alpha-stannous oxide (P4/nmm, No. 129), -0.75% equibiaxial strain in (001) by LDA (remark: without LO-TO splitting) -> highest Γ-point phonon frequency 484 cm-1
Pt4Pd2GeSi2 (Immm), +3% uniaxial strain along [010], other dimensions held by PET-OMat-S (machine-learned potential) -> ΔE vs. the undeformed cell 9.847 meV/atom, uniaxial stress (tension positive) 6.302 GPa
HfMoN (P3m1, No. 156) by PBEsol -> C13 153.1 GPa, C33 446.1 GPa, C44 102.9 GPa, polarization-averaged intraband plasma energy 4.597 eV, intraband plasma frequency ω_p (E ∥ ab) 4.486 eV, Drude ħω_p (c-axis component) 4.811 eV
HfTiZr₂O₈ (I-42m, No. 121), +3% equibiaxial strain in (100) by PET-OMAD-S+D3(BJ) (machine-learned potential) -> ΔE vs. the undeformed cell 20.96 meV/atom, mean in-plane stress σ_∥ (positive = tensile) 9.609 GPa
gallium orthophosphate (GaPO₄) (I-4, No. 82), +3.6% strain along the [110] axis, no transverse cell relaxation by HSE06@PBE -> calculated minimum direct energy gap 6.902 eV; vs observed: unstrained GaPO4 (P3121): band gap = 7.1 eV
HfTi₂IrSi₄ (Pm, No. 6), +2.4% equibiaxial strain in (001) by r2SCAN -> distance from hafnium to the furthest atom in its first coordination sphere 2.817 Å, out-of-plane strain ε_⊥ for the (001) orientation -2.711 %
Mg7ZnO8 (Cmmm), -2.25% uniaxial strain along [100], other dimensions held by LDA -> calculated minimum direct energy gap 4.423 eV
Sn₃ZnO₄, 2D sheet by r2SCAN+rVV10 (remark: doubtful) -> ionization potential (IP) 5.7 eV
HgZnPI (Pmm2, No. 25), -2% equibiaxial strain in (001) by PBEsol -> lattice constant a 4.028 Å, cell parameter along the b axis 4.339 Å, cell length c 6.300 Å, density 6.392 g/cm3, mean nearest-neighbour (NN) spacing 2.446 Å, shortest center-to-vertex distance in the Zn coordination polyhedron 2.302 Å
LaGdCr2O6 (P4/mmm) by PBE+U -> net magnetic moment μ 0.0 μB/atom
TiMo₂ReTe₈ (P-6m2, No. 187), under 2 GPa pressure by LDA -> average DOS within approximately ±0.4 eV of the Fermi level 0.448 states/eV per atom
HfZr2TiSi4 (Pm) by WC -> calculated E_gap 0.0 eV
ordered W₀.₅Mo₀.₅O₃ (P2₁, No. 4), +2.4% equibiaxial strain in (001) by PBEsol (remark: without LO-TO splitting) -> highest Γ-point phonon frequency 1014 cm-1
Sc2Bi2S3 (R-3m), on the lattice of Sc2Bi2Se3 by PBE+D3(BJ) -> average DOS within approximately ±0.2 eV of the Fermi level 0.825 states/eV per atom
InGaAsSb (Pmm2, No. 25), +1.5% equibiaxial strain in (010) by PET-OMat-S (machine-learned potential) -> volume 30 Å3/atom
antimony(III) telluride (Sb₂Te₃) (R-3m, No. 166), under uniaxial strain of -0.75% in the [11-20] direction by PBE+D3(BJ) -> lowest optical phonon frequency at Γ (imaginary shown as negative) 51.94 cm-1
MoSi2-type AlAu₂ by PBEsol -> average DOS within approximately ±0.2 eV of the Fermi level 0.235 states/eV per atom, ⟨v_F⟩ 11.60 10⁵ m/s
SnGeSSe (Pmc2₁, No. 26) by MACE-MPA-0 (machine-learned potential) (remark: doubtful: it relaxed to a cell whose proportions differ from the given one's by over 8%) -> volume 25 Å3/atom
SiGe (R-3m), +2% biaxial strain in the (0001) plane, other dimensions held by SevenNet-l3i5 (machine-learned potential) -> ΔE vs. the undeformed cell 10.24 meV/atom, mean in-plane stress σ_∥ (positive = tensile) 3.562 GPa
LiC (I4₁/acd, No. 142) by PBEsol -> volume 11 Å3/atom; vs observed: LiC (Immm): volume = 11.99 Å³/atom (diffraction)
Pt₂SSeTe₂ (Pm, No. 6), +2% equibiaxial strain in (001) by rev-vdW-DF2 -> volume 22 Å3/atom
AlB₂Sb₃ (Cmcm, No. 63) by rev-vdW-DF2 -> calculated E_gap 0.0 eV
Ni2PtPd (C2/m), -2% biaxial strain in the (001) plane by SevenNet-0 (machine-learned potential) -> ΔE vs. the undeformed cell 7.825 meV/atom, mean in-plane stress σ_∥ (positive = tensile) -4.838 GPa
KSn₄P₃O₁₂ (R3c, No. 161), (0001) biaxial strain, ε_∥ = +2.4%, ε_⊥ = 0 by PBE (remark: doubtful: the cells may differ in a second way, such as a distortion that only some of them made, so their differences needn't come from the stated change) -> m_e* 1.39 m_e